formula & symmetry & case & method & result & observed \\
\hline
double perovskite Ba2CdWO6 & Fm-3m & at 12 GPa & HSE06@PBE & calculated energy band gap 4.69 eV & - \\
ordered Sn₀.₇₅Si₀.₂₅C & P-6m2, no. 187 & - & rev-vdW-DF2 & ΔE_f 1.12 eV per atom & - \\
alpha′-FeCo & - & - & mBEEF & mean density of states in a window of roughly ±0.2 eV centred on E_F 0.418 states/eV per atom; average band velocity magnitude at E_F 5.787 10⁵ m/s; DOS spin polarization near E_F -37.88 %; largest single-site spin moment (m_max) 2.981 μB & ordered moment 3 μB (CuZn type, for Fe, ordered state) \\
Pd₅SrGe₂ & Immm, no. 71 & - & DFT (r2SCAN) & ΔE_f -0.63 eV per atom & - \\
ordered SnS₁.₅Se₀.₅ & C2/m, no. 12 & - & rev-vdW-DF2 & average volume per atom 24.4 Å³/atom & - \\
NiHfC₂ & P4/nmm, no. 129 & - & DFT-PBEsol & C33 566.5 GPa; C44 85.33 GPa; ν_H 0.287; polycrystalline longitudinal sound velocity 6.212 km/s; polycrystalline shear wave velocity 3.395 km/s; elastic Debye temperature θ_D 525.3 K & - \\
Hf5Al & P-62m & - & DFT (r2SCAN) & average volume per atom 21.0 Å³/atom & - \\
Hf2FePtSb2 & I-42d & - & DFT (r2SCAN) & ΔE_f -0.74 eV per atom & - \\
ethanenitrile & P2₁/c, no. 14 & at 1.5 GPa & r2SCAN+D3(BJ)-ATM & effective mass of electrons 1.70 m0 & - \\
GaTi₃C & Pm-3m, no. 221 & under biaxial strain of +1.5% in the (001) plane & DFT-PBEsol & mean density of states in a window of roughly ±0.2 eV centred on E_F 0.638 states/eV per atom; E(ε) − E(0) 7.567 meV atom⁻¹; average in-plane stress (tensile positive) 5.574 GPa & - \\
monoclinic TbHO₂ & - & - & DFT-PBEsol & unit-cell parameter a 4.287 Å; length of lattice vector b 3.634 Å; c lattice constant 5.973 Å; ρ_calc 7.230 g/cm^3; average distance from each atom to its closest neighbor 1.623 Å; cell angle beta (conventional cell) 108.6 degrees & a = 6.04, b = 3.69, c = 4.33 Å (X-ray diffraction, on the paper's own axes), density 6980 kg/m³, or 6.98 g/cm³ (monoclinic) \\
Al₅Cu₃NiCo & P4mm, no. 99 & - & DFT (r2SCAN) & lowest zone-center optical phonon frequency (negative if imaginary) 92.67 cm^-1 & - \\